{"compound": "MoCr2", "space_group": "Fd-3m", "system": "on the lattice of TaCr2", "method": "DFT (PBE)", "magnetization M [μ_B/atom]": 0.00}
{"compound": "chromium zirconium niobium nitride CrZr4NbN6", "space_group": "P-3m1", "system": "constrained to the CrTi4NbN6 lattice", "method": "DFT (PBEsol)", "magnetization M [μ_B/atom]": 0.14}
{"compound": "Cr2SSe", "space_group": "P3m1", "method": "WC", "magnetization M [μ_B/atom]": 2.00}
{"compound": "CaNi2Se4", "space_group": "Fd-3m", "system": "on the lattice of CaMn2Se4", "method": "DFT (PBE)", "magnetization M [μ_B/atom]": 0.27}
{"compound": "Mn-Fe compound MnFe3", "space_group": "P4/mmm", "system": "(110) biaxial strain, ε = +2%", "method": "RPBE", "magnetization M [μ_B/atom]": 1.96}
{"compound": "Fe-Co-Pt-Ni compound FeCoPtNi", "space_group": "Pmmm", "system": "(010) biaxial strain, ε = +0.8%", "observed": "unstrained FeCoPtNi (alloy, Fm-3m): saturation moment per atom 1.452 μB (50 K, isothermal magnetization)", "method": "DFT (LDA)", "magnetization M [μ_B/atom]": 1.36}
{"compound": "NiFe", "space_group": "R-3m", "observed": "Fe0.5Ni0.5 (alloy, Fm-3m): saturation moment per atom 1.56 μB (single crystal, 300 K, disordered, volume magnetization)", "method": "DFT (r2SCAN)", "magnetization M [μ_B/atom]": 1.74}
{"compound": "cobalt nickel fluoride CoNiF4", "space_group": "Cmmm", "system": "(001) biaxial strain, ε = +1.2%", "method": "LDA+U", "remark": "doubtful: the cell isn't fully relaxed", "magnetization M [μ_B/atom]": 0.17}
{"compound": "Rb2V5O13", "space_group": "I4mm", "method": "PBE+U", "magnetization M [μ_B/atom]": 0.05}
{"compound": "magnesium cadmium nickel oxide MgCd2NiO4", "space_group": "P3m1", "method": "DFT (PBEsol)", "magnetization M [μ_B/atom]": 0.26}
{"compound": "cadmium copper aluminum oxide CdCuAl4O8", "space_group": "F-43m", "method": "DFT (LDA)", "magnetization M [μ_B/atom]": 0.07}
{"compound": "CoGe", "space_group": "Pm-3m", "method": "DFT (LDA)", "magnetization M [μ_B/atom]": 0.26}
{"compound": "TiCoSi", "space_group": "Pnma", "method": "DFT (PBE)", "magnetization M [μ_B/atom]": 0.00}
{"compound": "PdNi", "space_group": "P-6m2", "system": "+1.5% biaxial strain in the (10-10) plane", "method": "DFT (PBEsol)", "magnetization M [μ_B/atom]": 0.53}
{"compound": "magnesium cadmium nickel oxide MgCdNiO3", "space_group": "Cmcm", "method": "WC", "magnetization M [μ_B/atom]": 0.26}
{"compound": "lanthanum manganese iron oxide La2MnFeO6", "space_group": "R-3", "system": "[0001] axis strained by +2%, remaining dimensions unchanged", "method": "DFT (LDA)", "remark": "not the ground state", "magnetization M [μ_B/atom]": 0.10}
{"compound": "Re4S3Se3Te2", "space_group": "P3m1", "system": "on the lattice of W4S3Se3Te2", "method": "DFT (LDA)", "magnetization M [μ_B/atom]": 0.00}
{"compound": "Nb-Mn-Fe compound NbMnFe4", "space_group": "P-6m2", "method": "DFT (PBE)", "magnetization M [μ_B/atom]": 1.66}
{"compound": "Ni-Au compound Ni5Au3", "space_group": "I4/mmm", "system": "(110) biaxial strain, ε = -2%", "method": "DFT (LDA)", "magnetization M [μ_B/atom]": 0.25}
{"compound": "MoCo", "space_group": "Pm-3m", "method": "DFT (LDA)", "magnetization M [μ_B/atom]": 0.76}
{"compound": "H2CuSiO4", "space_group": "Pm", "method": "r²SCAN+D3(BJ)", "magnetization M [μ_B/atom]": 0.12}
{"compound": "lithium nickel oxide LiNiO2", "space_group": "C2/m", "method": "DFT (PBEsol)", "magnetization M [μ_B/atom]": 0.25}
{"compound": "Ta-Nb-Co compound TaNbCo4", "space_group": "P-6m2", "system": "ferromagnetic (11-20) planes stacked antiferromagnetically", "method": "DFT (PBE)", "remark": "doubtful", "magnetization M [μ_B/atom]": 0.00}
{"compound": "Gd-Ru-Au-Cu compound GdRuAu2Cu8", "space_group": "P6_3/mmc", "method": "PBE+U", "magnetization M [μ_B/atom]": 0.59}
{"compound": "Ta-Nb-Ti-Co compound TaNb2TiCo8", "space_group": "P3m1", "method": "r²SCAN+rVV10", "remark": "doubtful", "magnetization M [μ_B/atom]": 0.96}
{"compound": "MnGa2GeO6", "space_group": "P-6m2", "method": "DFT (PBEsol)", "magnetization M [μ_B/atom]": 0.44}
{"compound": "BiNi7O12", "space_group": "Cm", "method": "DFT (r2SCAN)", "magnetization M [μ_B/atom]": 0.35}
{"compound": "scandium bismuth iron oxide ScBi2FeO6", "space_group": "R3", "system": "(0001) biaxial strain, ε = +0.75%", "method": "LAK", "remark": "not the ground state", "magnetization M [μ_B/atom]": 0.50}
{"compound": "GeCrTe3", "system": "sheet, in-plane εxx = εyy = +3.6%", "method": "revPBE", "magnetization M [μ_B/atom]": 0.60}
{"compound": "cubic perovskite BaRuO3", "observed": "saturation moment per atom 0.16 μB (3C cubic perovskite)", "method": "PBE+rVV10L", "magnetization M [μ_B/atom]": 0.33}
{"compound": "MnSe2O6", "space_group": "P2_1/c", "method": "r²SCANh", "magnetization M [μ_B/atom]": 0.33}
{"compound": "lead calcium vanadium oxide PbCaV2O6", "space_group": "P4/mmm", "method": "DFT (PBE)", "remark": "doubtful", "magnetization M [μ_B/atom]": 0.07}